crystal & symmetry & functional & remark & volume [Å³ per atom] & lab value \\
\hline
VNbC & P3m1 & GGA-PBEsol & - & 12 & - \\
LaYCu$_2$O$_4$ & P2/m & GGA-PBEsol & doubtful: it relaxed to a cell whose proportions differ from the given one's by over 8% & 16 & - \\
BaS$_3$ & P$\bar{4}$2$_1$m & PET-OMat-S (machine-learned potential) & - & 26 & BaS3 (P21212): volume 24.16 Å³/atom (diffraction) \\
TiS$_2$ & Pbcn & GFN1-xTB (tight binding) & - & 18 & TiS2 (C2/m): volume 39.12 Å³/atom (diffraction) \\